Task: estimate the r²SCAN+U result for BiMnO$_4$ in I4$_1$md, No. 109.
Answer: volume 12.2 Å3/atom

Q: What does r²SCAN+rVV10 give for AgAmBr$_6$ in C2/m, No. 12?
A: The volume is 31.2 Å3/atom.

Task: estimate the r²SCAN+rVV10 result for CoIn2Se4 in I-4.
Answer: volume 26.5 Å3/atom

Q: What does r2SCAN meta-GGA give for SrMgAu2Si2 in P-3m1?
A: The volume is 20.3 Å3/atom.

Experiment gives C6H12N6O8Pt (P21/c) a volume of 9.73 Å³/atom (296 K, diffraction).
Q: What does r²SCAN+rVV10 give for C$_6$H$_{12}$N$_6$O$_8$Pt in P2$_1$/c, No. 14?
A: The volume is 9.0 Å3/atom.

Q: What does r²SCAN+rVV10 give for Se$_2$F in P1, No. 1?
A: The volume is 22.1 Å3/atom.

Q: What does r2SCAN meta-GGA give for Ca3ZnAl4 in Pmmn?
A: The volume is 24.6 Å3/atom.

Task: estimate the r2SCAN meta-GGA result for MnPd$_2$ in C2/m, No. 12.
Answer: volume 14.9 Å3/atom